Ni₂SnSb (P6̄m2, No. 187)
functional: TPSS
volume: 16.9 Å³/atom

B8 aluminium arsenide, +1% isotropic strain within the (0001) plane
functional: GFN1-xTB (tight binding)
remark: doubtful: it relaxed to a cell whose proportions differ from the given one's by over 8%
volume: 17.0 Å³/atom
lab value: unstrained AlAs (F-43m): volume 22.67 Å³/atom (diffraction)

Ag₂PdAuSn₂ (P4/nmm, No. 129)
functional: PBEsol
volume: 18.9 Å³/atom

BaZrAs₂ (P6₃/mmc, No. 194)
functional: PET-MAD-S 1.6 (machine-learned potential)
volume: 26.9 Å³/atom

Ba₂SrSn₂O₇ (I4/mmm, No. 139)
functional: SevenNet-l3i5 (machine-learned potential)
volume: 15.7 Å³/atom

ScPd₂ (Fd3̄m, No. 227)
functional: PBEsol
remark: doubtful: two programs disagree under PBEsol
volume: 16.8 Å³/atom

C₁₂H₁₆CdN₂S₈ (C2/m, No. 12)
functional: PET-OMAD-S+D3(BJ) (machine-learned potential)
volume: 12.7 Å³/atom

HfTiV₂Si₄ (Pmmm, No. 47)
functional: PBEsol
volume: 14.1 Å³/atom